Calculated properties

ilmenite-type CaSnO3, +0.75% shear, axes [1-100] and [11-20] | r²SCAN | median energy of optical excitations: 9.594 eV | strain energy: 0.151 meV per atom | shear stress σs: 0.474 GPa
GdMn2Si2 (space group I4/mmm), (001) in-plane biaxial strain of +1.6% | r²SCAN | magnetic moment per atom: 2.40 μB per atom [lab value: unstrained GdMn2Si2 (tetragonal ThCr2Si2-type, I4/mmm): saturation moment per atom = 0.9 μB (5 K, vibrating sample magnetometry)]
PtSn2Nb2S10 (space group P-3m1) | rev-vdW-DF2 | mean atomic volume: 20.6 Å^3/atom
In5AlN3As3 (space group P3m1) | r²SCAN | formation energy from the elements: -0.03 eV atom⁻¹
Sn2SeTe, 2D sheet, biaxial strain ε∥ = -1% | LDA | me*: 0.14 m_0
Cs3RhF6 (space group C2/m) | BLYP (remark: doubtful: it includes the strain energy of another functional's geometry) | formation energy from the elements: -2.45 eV atom⁻¹
PbSnO3 (space group I4/mcm), +1.5% biaxial strain in the (001) plane, other dimensions held | r²SCAN | strain energy: 6.278 meV per atom | average in-plane stress (tensile positive): 5.146 GPa
In2GaTe2S (space group P4mm), under an applied pressure of 4 GPa | rev-vdW-DF2 | R at 589 nm: 41.32 % | refractive index at a wavelength of 589 nm: 3.251 | extinction coefficient k at 589 nm: 2.022 | refractive index at a wavelength of 193 nm: 0.903 | extinction coefficient k at 193 nm: 2.186
Cs2Cu2HfSe4 (space group P1) | WC (remark: doubtful: it includes the strain energy of another functional's geometry) | formation energy from the elements: -0.93 eV atom⁻¹
Hf4PdPtNi2Si4 (space group Pm) | HSE06 | computed direct gap Eg,dir: 0.971 eV | orientationally averaged effective hole mass (harmonic average): 0.541 m_0
C5H7N3O3 (space group P21/c), under an applied pressure of 6 GPa | HSE06+D3(BJ) | computed energy band gap: 2.73 eV
CaPt2Au4 (space group I4/mmm), uniaxial strain ε = +1.2% along [110] | LDA | computed energy band gap: 0.00 eV